{"formula": "trigonal CrFeN2", "sg": "P3m1", "xc": "PBE", "magnetization M [Bohr magnetons per atom]": 0.42}
{"formula": "Bi2SeTe2", "case": "2D slab, bilayer, 0° twist, Te atop Te", "xc": "HSEsol", "theoretical energy band gap [eV]": 0.84}
{"formula": "InS", "case": "2D slab, 2L, θ = 180°, S-over-hollow registry", "xc": "HSE06", "ionization potential (IP) [eV]": 6.55}
{"formula": "InSe", "case": "sheet, two layers, turned 180°, Se over Se", "xc": "HSEsol", "theoretical energy band gap [eV]": 1.91}
{"formula": "trigonal Cs2PtC2", "sg": "P-3m1", "xc": "PET-OMAD-S (machine-learned potential)", "V/N [A^3/atom]": 28.0, "experiment": "volume = 28.71 Å³/atom (diffraction)"}
{"formula": "NiClBr", "case": "2D slab, bilayer, 180° twist, Cl on top of Ni", "xc": "PBE+D3(BJ)", "remark": "doubtful", "ionization potential (IP) [eV]": 5.46}
{"formula": "CoCl2", "case": "2D slab, 2L, parallel, top-layer Cl over bottom-layer Co", "xc": "rev-vdW-DF2", "E_vac − E_CBM [eV]": 6.27}
{"formula": "trigonal Mn2SbAs", "sg": "P-3m1", "case": "2:2 superlattice", "xc": "PBEsol", "V/N [A^3/atom]": 16.7}
{"formula": "monoclinic Al3PAsSb", "sg": "Cm", "xc": "HSE06@PBE", "theoretical energy band gap [eV]": 1.47}
{"formula": "CdCl2", "case": "2D slab, 180°-twisted bilayer, Cl-on-Cl stacking", "xc": "HSE06", "theoretical min. direct gap [eV]": 4.962}
{"formula": "AsSbSe2Te", "case": "2D slab", "xc": "SevenNet-0+D3(BJ) (machine-learned potential)", "formation enthalpy [eV per atom]": -0.06}
{"formula": "trigonal Ag2MnCoO4", "sg": "P-3m1", "case": "1:1 superlattice", "xc": "PBEsol", "electronic density of states near the Fermi level (within about 0.4 eV) [states/eV per atom]": 0.346, "spin polarization near E_F [%]": -51.25, "largest atomic spin magnetic moment [μ_B]": 1.961}
{"formula": "hexagonal Cu6GaSn", "sg": "P-6m2", "case": "1:1 superlattice", "xc": "PBE", "electronic density of states near the Fermi level (within about 0.4 eV) [states/eV per atom]": 0.309}
{"formula": "TaS2", "case": "2D slab, bilayer, parallel stacking, S above subsurface S", "xc": "rev-vdW-DF2", "electronic density of states near the Fermi level (within about 0.2 eV) [states/eV per atom]": 0.518, "interlayer binding energy of the bilayer [J/m2]": 0.410}
{"formula": "rhombohedral Al2CO", "sg": "R3m", "xc": "MACE-MPA-0 (machine-learned potential)", "C44 [GPa]": 72.95, "highest phonon frequency at q = 0 for the cell used in the calculation [cm⁻¹]": 729.3}
{"formula": "trigonal In3GaTeSeS2", "sg": "P3m1", "case": "2:2 superlattice", "xc": "r2SCAN+D3(BJ)", "theoretical energy band gap [eV]": 0.37}